Simulation summary

## 2H-CuGaO2 in P63/mmc
PBE results
calculated min. direct gap: 1.738 eV
experiment: CuGaO2 (Pna21): band gap = 1.47 eV (powder, diffuse reflectance absorption edge)

## ordered SrZr0.5Hf0.5O3 in P4mm, #99, on the lattice of Sr2ZrTiO6
LDA results
calculated min. direct gap: 3.742 eV

## HgGeSe2, two-dimensional (2D) nanosheet
HSE06 results
remark: doubtful: the step to a band edge, which was taken from another method's bands, may not hold here
calculated min. direct gap: 0.613 eV

## ordered InSe0.5S0.5 in P-6m2, #187
r2SCAN+rVV10 results
calculated min. direct gap: 0.977 eV

## Cd3Se2Te in P3m1, #156
B3LYP results
calculated min. direct gap: 1.136 eV

## rock-salt ZnO in Fm-3m
PBE+D3(BJ) results
calculated min. direct gap: 2.117 eV
experiment: ZnO (P63mc): band gap = 3.4 eV (0 K)

## ordered Hf0.25Zr0.5Ti0.25O2 in P-42m, #111
PBEsol results
calculated min. direct gap: 3.347 eV

## AgHF2 in R-3m, on the lattice of NaHF2
HSE06@PBE results
calculated min. direct gap: 3.377 eV

## ordered SnS1.5Se0.5 in P3m1, #156
PBEsol+D3(BJ) results
calculated min. direct gap: 1.006 eV

## As2Se3, two-dimensional (2D) nanosheet
HSE06 results
calculated min. direct gap: 2.252 eV

## SiC in P-6m2, #187
GFN1-xTB (tight binding) results
calculated min. direct gap: 2.285 eV
experiment: SiC (3C, F-43m): smallest direct gap = 6.0 eV (298 K)

## Sc3In2AlN6 (scandium indium aluminum nitride) in C2/m, #12, +1.5% biaxial strain in the (001) plane
PBE results
calculated min. direct gap: 1.871 eV